Calculated properties

Task: estimate the SevenNet-0 (machine-learned potential) result for a neutral missing I atom (VI) in RbCsI2 (#166) (28-atom cell, from the pure elements).
Answer: energy of formation 1.71 eV

Q: What does HSE06 give for a 2D form of Zr2Hf2Te5Se3 (remark: doubtful: this k-mesh is coarse for a metal)?
A: The work function φ is 4.87 eV.

Task: estimate the revPBE result for PdZn2Cu3 (#164).
Answer: atomic volume 13.7 Å^3/atom

Experimentally, Ti (P63/mmc) has a = 2.95, c = 4.67 Å (hcp) and a density of 4540 kg/m³ (at STP).
Task: estimate the PBEsol result for hexagonal close-packed titanium.
Answer: cell length a 2.901 Å, lattice parameter c 4.590 Å, crystal density 4.752 g cm⁻³, ⟨d_NN⟩ 2.841 Å and shortest nearest-neighbor distance 2.841 Å

Q: What does PBEsol give for the (100) surface of Nb3MoCN2 (I4mm) (8.7 Å film)?
A: The γ_surf is 1.66 J/m^2.

Q: What does PBE give for P-site C (CP) (next to 1 Mg and 3 Sn) in SnMgP2 (#156) (1 in 18)?
A: The cell length a is 4.120 Å, the lattice parameter c is 6.804 Å, the average distance from the dopant site to its 4 nearest neighbors is 2.270 Å and the atomic volume change ΔΩ/Ω_0 is -2.728 %.

Task: estimate the LDA result for NbPbO3 (#221).
Answer: Poisson's ratio (Hill) 0.403, v_L (polycrystal) 5.523 km s⁻¹, polycrystalline transverse sound velocity 2.228 km s⁻¹ and elastic-constant Debye temperature T_D 320.1 K

Q: What does WC give for the (110) surface of TiWRh2 (P4/mmm) (9.8 Å film)?
A: The DOS near E_F (about ±0.2 eV) is 1.065 states/eV per atom.

Task: estimate the LDA result for Ti2HfN2O (#107).
Answer: formation energy from the elements -2.39 eV/atom

Task: estimate the r2SCAN+D3(BJ) result for Bi substituting for W (site 3 of 3) in TaW3S8 (Pmm2) (1 in 6).
Answer: DOS near E_F (about ±0.4 eV) 0.341 states/eV per atom

Q: What does r2SCAN+rVV10 give for KLaTi2O6 (I-42m)?
A: The conduction-band effective mass is 1.12 m_e.

Q: What does HSE06@PBE give for a (11-20)-oriented Ba2PCl surface (#166) (11.4 Å film)?
A: The electron affinity χ is 1.92 eV.

Q: What does r2SCAN give for In substituting for Ga (site 3 of 5) in Ga5PAs4 (Cm) (1 in 15)?
A: The energy of substitution is 0.33 eV.

Q: What does PBE give for a (100)-oriented GaInAsSb surface (#25) (19.7 Å film)?
A: The ⟨d_NN⟩ is 2.634 Å, the film thickness t from the outermost nuclear positions is 18.57 Å and the shortest nearest-neighbor distance is 2.468 Å.

Task: estimate the PBEsol result for Th3Na (#221) (remark: doubtful).
Answer: DOS near E_F (about ±0.4 eV) 1.433 states/eV per atom

Q: What does r2SCAN give for a (0001)-oriented PtIr3 surface (#194) (4.5 Å film)?
A: The work function φ is 5.49 eV.

Task: estimate the PBE result for a (001)-oriented B20 AlPd surface (4.9 Å film).
Answer: work function φ 4.57 eV

Q: What does LDA give for a (001) slab of sodium sulphate (V) (15.6 Å film) (remark: doubtful: it includes the strain energy of another functional's geometry)?
A: The γ_surf is 0.49 J/m^2.

Q: What does PBE give for AlGaNP (#156) (remark: without LO-TO splitting)?
A: The top zone-centre optical mode is 527 cm⁻¹.

Q: What does PBEsol give for a (100)-oriented MgSb2 surface (#11) (9.1 Å film)?
A: The DOS near E_F (about ±0.2 eV) is 0.442 states/eV per atom.

Q: What does MACE-MPA-0 (machine-learned potential) give for Ga7AlC2O8 (#1)?
A: The G_H is 41.72 GPa, the VRH Young's modulus is 106.8 GPa, the Γ-point frequency of the computational cell's topmost phonon branch is 715.3 cm⁻¹, the energy relative to the composition-weighted average of Al4CO4 and Ga4CO4 in their Cmc21 forms is 1.737 meV/atom, the Poisson's ratio (Hill) is 0.280 and the v_L (polycrystal) is 5.543 km s⁻¹.

Task: estimate the PBEsol result for a neutral missing O atom (VO) (next to 6 Mg) in ZnMg4O5 (#12) (30-atom cell, from the pure elements).
Answer: energy of formation 6.85 eV

Task: estimate the HSE06 result for a 2D form of SnGe3O4.
Answer: calculated VBM–CBM gap 3.27 eV

Q: What does HSE03 give for S-site As (AsS) in a sheet of copper tungsten sulfide (25% As) (remark: doubtful)?
A: The work function φ is 5.90 eV.

Task: estimate the r2SCAN result for a (001)-oriented fcc palladium surface (9.8 Å film).
Answer: ⟨d_NN⟩ 2.747 Å, film thickness t from the outermost nuclear positions 7.745 Å and shortest nearest-neighbor distance 2.745 Å

Q: What does PBEsol give for neutral O in an interstitial position (O_i) in ZrHfC2 (#166) (28-atom cell)?
A: The DOS near E_F (about ±0.4 eV) is 0.165 states/eV per atom.

Q: What does r2SCAN give for neutral Hg on the Mg site (HgMg) (8-fold site) in Hg3Mg5 (#193) (32-atom cell)?
A: The avg. 1NN radial relaxation around the defect (+ outward, − inward) is 0.058 Å and the maximum displacement of a host atom from its unrelaxed position is 0.095 Å.

Task: estimate the BLYP+D3 result for ZnMg3S2O2 (#65).
Answer: hole effective mass m_h* harmonically averaged over directions 1.354 m_e, G_H 56.76 GPa, VRH Young's modulus 137.9 GPa, Γ-point frequency of the computational cell's topmost phonon branch 480.8 cm⁻¹, Poisson's ratio (Hill) 0.215 and v_L (polycrystal) 6.789 km s⁻¹

Q: What does RPBE give for a neutral Hf vacancy in HfSiC2 (R3m) (28-atom cell, from the pure elements) (remark: doubtful: it includes the strain energy of another functional's geometry)?
A: The energy of formation is 6.81 eV.

Q: What does PBE give for a (001)-oriented ε-dititanium nitride surface (4.6 Å film)?
A: The ⟨d_NN⟩ is 1.966 Å, the film thickness t from the outermost nuclear positions is 3.106 Å and the shortest nearest-neighbor distance is 1.911 Å.

Task: estimate the PBE result for a (010)-oriented FeB-type titanium monosilicide surface (3.6 Å film) (remark: doubtful).
Answer: work function φ 4.29 eV

Experimentally, bulk Sb2SeTe2 (R-3m) has a band gap of 0.34 eV (296 K, optical transmission).
Task: estimate the HSE03 result for a sheet of tetradymite-type Sb2SeTe2 (R-3m) (1 layer).
Answer: calculated direct band gap 1.157 eV